PET-OMat-S (machine-learned potential) predicts that YRhC in No. 131 (remark: without LO-TO splitting) has a highest optical phonon frequency at Γ of 773 1/cm.
PET-MAD-S 1.6 (machine-learned potential) predicts that Rb2CaMgSb2 in No. 115 (remark: without LO-TO splitting) has a highest optical phonon frequency at Γ of 222 1/cm.
r²SCAN predicts that CaCd2S3 in C2/m (remark: without LO-TO splitting) has a highest optical phonon frequency at Γ of 282 1/cm.
GGA-PBEsol gives Ti2Co3NiSi4 in No. 21 (remark: without LO-TO splitting) a highest optical phonon frequency at Γ of 561 1/cm.
MACE-MPA-0 (machine-learned potential) predicts that HfMo3Ti2N6 in No. 156 (remark: without LO-TO splitting) has a highest optical phonon frequency at Γ of 530 1/cm.
rVV10 predicts that C10H9NO2 in No. 4 (at a pressure of 2 GPa) (remark: without LO-TO splitting) has a highest optical phonon frequency at Γ of 3150 1/cm.
LDA gives Co2AuSn in P4/mmm (remark: without LO-TO splitting) a highest optical phonon frequency at Γ of 246 1/cm.
PET-OMat-S (machine-learned potential) predicts that CoPt5 in No. 65 (remark: without LO-TO splitting) has a highest optical phonon frequency at Γ of 185 1/cm.
PET-OMat-S (machine-learned potential) predicts that CaYPd2As2 in P-3m1 (remark: without LO-TO splitting) has a highest optical phonon frequency at Γ of 226 1/cm.
PET-OMAD-S (machine-learned potential) gives Ti2V2C3 in No. 160 (remark: without LO-TO splitting) a highest optical phonon frequency at Γ of 780 1/cm.
GGA-PBEsol predicts that Pb6S2SeTe3 in No. 12 (remark: without LO-TO splitting) has a highest optical phonon frequency at Γ of 159 1/cm.
SevenNet-l3i5 (machine-learned potential) gives MnNi2 in No. 71 (remark: not the ground state; without LO-TO splitting) a highest optical phonon frequency at Γ of 242 1/cm.
PET-OMat-S (machine-learned potential) predicts that MnWCr4 in Pmma (remark: without LO-TO splitting) has a highest optical phonon frequency at Γ of 428 1/cm.
GFN1-xTB (tight binding) gives SnSi5C6 in No. 115 (remark: without LO-TO splitting) a highest optical phonon frequency at Γ of 793 1/cm.
EAM (force field) predicts that TaW5 in C2/m (remark: without LO-TO splitting) has a highest optical phonon frequency at Γ of 226 1/cm.
vdW-DF-C09 gives LuGaO3 in No. 221 (remark: without LO-TO splitting) a highest optical phonon frequency at Γ of 758 1/cm.
HISS gives Mo3Ru2Cu3 in R32 (remark: without LO-TO splitting) a highest optical phonon frequency at Γ of 310 1/cm.
EAM (force field) predicts that WAu5Pd2 in No. 69 (remark: without LO-TO splitting) has a highest optical phonon frequency at Γ of 150 1/cm.
MACE-MPA-0 (machine-learned potential) gives Co3AgCu2 in No. 156 (remark: without LO-TO splitting) a highest optical phonon frequency at Γ of 236 1/cm.
Experimentally, Si0.5Ge0.5 (diamond-type random alloy, Fd-3m) has a highest zone-centre phonon of 490 cm⁻¹ (film, 300 K, Raman scattering). PET-MAD-S 1.6 (machine-learned potential) predicts that SiGe in P-6m2 (-0.75% biaxial strain in the (10-10) plane) (remark: without LO-TO splitting) has a highest optical phonon frequency at Γ of 474 1/cm.
MACE-MPA-0 (machine-learned potential) gives PbCrF6 in No. 225 (remark: without LO-TO splitting) a highest optical phonon frequency at Γ of 460 1/cm.
GGA-PBEsol predicts that SrBa2YTe4 in No. 10 (remark: without LO-TO splitting) has a highest optical phonon frequency at Γ of 147 1/cm.
r2SCAN+rVV10 predicts that C6H12N2O4Sn in C2/c (remark: without LO-TO splitting) has a highest optical phonon frequency at Γ of 3162 1/cm.
MACE-MPA-0 (machine-learned potential) gives CoPd5 in No. 12 (remark: without LO-TO splitting) a highest optical phonon frequency at Γ of 215 1/cm.